Simulation summary

Calculations on AgCrF4 (P21/c, no. 14) with DFT-r2SCAN yield a B_0 of 49 GPa.

Calculations on the (010) surface of KLi3PbO4 (P-1) with DFT-r2SCAN yield an ionisation energy of 4.51 eV.

With DD-r2SCANH with spin-orbit coupling, we obtain for Ba2Lu2O5 (Ima2, no. 46) a DD-r²SCANH E_g(min. direct) − E_g(fundamental) of 0.00 eV.

With r2SCAN linear response, Monte Carlo, we obtain for Fe3Ni (Fm-3m, no. 225) (transition: Curie) a T_C from linear-response J_ij of 1723 K.

With r2SCAN+rVV10, we obtain for CsNdMnS3 (Cmcm) (remark: 4f levels left out) a theoretical bandgap of 1.98 eV.

Calculations on In3O2Y9 (P-3m1, no. 164) with DFT-r2SCAN (remark: the magnetic order is undecided) yield a total magnetic moment per atom of 0.23 μB/atom.

With HSE06, intrinsic part, bands filled at 300 K, we obtain for Bi2Hg (P-3m1, no. 164) a spin-Hall conductivity (SHC) at the HSE06 level of 979 ħ/e S/cm and a SHC for spin along the spin-current direction (HSE06) of 181 ħ/e S/cm.

Calculations on In4MgRh (I4/mcm, no. 140) with isotropic Eliashberg theory in r2SCAN yield an isotropic Migdal–Eliashberg critical temperature of 1.8 K.

With DFT-PBEsol, we obtain for Ga2MoO6 (P42/mnm, no. 136) (temperature: 300) a c-axis lattice thermal conductivity at 300 K (BTE, PBEsol) of 3.97 W/(m·K).

Calculations on OsSc5Zn4 (P4/mmm, no. 123) with DFT-r2SCAN yield a volume per atom of 18.1 Å3/atom.

Calculations on Li4Ni3O16P4Sn (Pm, no. 6) with derived from displacements and Berry phases for the dielectric response (r2SCAN+U) yield a lowest polar phonon frequency of 81 1/cm.

Calculations on alpha-PbO2-type tin(IV) oxide (Pbcn, no. 60) with DFT-r2SCAN yield a volume per atom of 11.9 Å3/atom. In the lab, SnO2 (P42/mnm) shows a volume of 11.91 Å³/atom (diffraction).

With DFT-r2SCAN, we obtain for the (112) facet of tetragonal iron hemiboride an electron work function of 4.02 eV. Measurements on Fe2B (I4/mcm) find a work function of 3.3 eV.

With AMSET without the carriers' screening of phonons (r2SCAN's bands fitted to HSE06's, with spin-orbit coupling), we obtain for BaCuLaTe3 (Pnma, no. 62) a POP share of the total electron scattering rate at 600 K (pure crystal) of 99 %, an n-type power factor anisotropy at 600 K (AMSET, best-axis peak over worst-axis value at the same doping) of 3.5, a (S²σ)_max along the best-performing axis (n-type, T = 600 K, AMSET) of 6.7 μW/(cm K²), an electrical conductivity at an electron concentration of 10¹⁹ cm⁻³ and 600 K (AMSET) of 23 S/cm and an AMSET carrier mobility at an n-type doping level of 10¹⁹ cm⁻³ and T = 600 K of 14 cm2/V·s.

With DFT-r2SCAN, we obtain for the (102) facet of AgInSe4Zn2 (I-42m, no. 121) a surface energy σ of 0.38 J/m2.

With a learned potential, Reuss's bound at 300 K, on a structure that the potential relaxed and DFT didn't, we obtain for Ga9Rh2Sc3 (Immm, no. 71) a bulk modulus in the Reuss approximation at 300 K computed with a machine-learned force field of 106.8 GPa.

Calculations on K2LiAlAs2 (Ibam) with an optimally tuned hybrid with spin-orbit coupling yield a theoretical bandgap of 2.77 eV.

Calculations on ZrSbO4 (P-1) with DFT-HSE06 yield a theoretical direct band gap of 3.70 eV and a theoretical band gap with SOC of 3.64 eV.

With r2SCAN+rVV10, we obtain for Ca2La2MgO12Ti3 (P1, no. 1) a B_0 of 171 GPa.

With derived from AMSET without the carriers' screening of phonons (r2SCAN's bands fitted to HSE06's, with spin-orbit coupling), and from the phonons' Boltzmann equation (r2SCAN), we obtain for chalcopyrite AgGaS2 (I-42d) a ZT_max (p-type, T = 600 K, κ_ph scaled from 300 K) of 0.75.

Calculations on HfO6V2 (Pbcn, no. 60) (double counting: following, bands: r2scan, kelvin: 600, wavelength: 633) with r2SCAN+DMFT at 600 K with a U on the anions yield a reflectance at a wavelength of 633 nm from dynamical mean-field theory of 12 %, an α_DMFT(λ = 633 nm) of 2.5 per μm, a photon energy at which an insulator's DMFT absorption coefficient reaches 5 μm⁻¹ of 1.6 eV and a solar-weighted absorptance of the 200-nm-thick insulator film from dynamical mean-field theory of 41 %.

Calculations on Ac3CPb (Pm-3m, no. 221) with r2SCAN+rVV10 yield a density ρ of 9.24 g/cc, a ΔE vs. competing phases of 78 meV atom⁻¹, a cohesive energy of the solid of 4.84 eV per atom and a D(E_F) of 0.51 per eV per atom.

Calculations on barium tantalum gallium silicate (Ba3Ga3TaSi2O14) (P321, no. 150) with DFT-HSE06 yield a theoretical direct band gap of 5.74 eV and a theoretical band gap with SOC of 5.62 eV.

With DFT-r2SCAN, we obtain for ZnIn5 (I4/mcm) a heat of formation of 0.03 eV per atom.

Calculations on HgOTl (C2/m, no. 12) with DFT-HSE06 yield a theoretical direct band gap of 2.04 eV, a theoretical band gap with SOC of 1.54 eV, a density ρ of 8.85 g/cc and a ΔE vs. competing phases of 15 meV atom⁻¹.

With r2SCAN+U, we obtain for the (10-14) surface of FeIn(BO3)2 (R-3) an ionisation energy of 7.07 eV.

Calculations on Br6Li2Mo (R-3, no. 148) (element: Mo) with r2SCAN+U+V yield an average linear-response Hubbard U (r2SCAN) of 3.15 eV and a r2SCAN linear-response inter-site V averaged over the ligands of 0.05 eV.

With DFT-r2SCAN, we obtain for CoSi3Tb (I4mm, no. 107) a width of the photon-energy interval showing hyperbolic behaviour of 0.00 eV, a C* value in CIELAB colour space of 1, a CIE 1976 lightness (L*) of 79.5, an a* of 1, a CIE 1976 colour parameter b* of 1 and a lowest plasma energy ħω_p over all polarisations of 3.52 eV.

With strained cells' levels (r2SCAN, without spin-orbit coupling), we obtain for calcium ferrite-type strontium indium oxide an electron deformation potential of 5.4 eV.

With DFT-r2SCAN, we obtain for trilithium hexafluoroferrate (Li3FeF6) (R-3, no. 148) an integrated intensity of the strongest infrared band of 639 km/mol per formula unit, a summed intensity of all IR-active modes per unit volume of 32.36 km/mol per Å³, a relative contribution of the strongest band to the total infrared intensity of 19 % and a maximum zone-center phonon frequency without the nonanalytic correction of 559 1/cm.

With G0W0 from r2SCAN, we obtain for Ag2ZrTe3 (C2/m) (start: r²SCAN) a lowest direct QP gap from one-shot GW starting from r2SCAN of 1.04 eV and an energy of the minimum direct gap above E_g in r²SCAN-based G₀W₀ of 0.13 eV.

Calculations on Pd3S (Cmcm, no. 63) with r2SCAN, for the best-conducting or the mean polarisation (remark: above a zero of ε1 at 1.07 eV that is too damped to count) yield an energy ħω_pl of the lowest plasma resonance (highest-conductivity or mean polarisation) of 17.19 eV.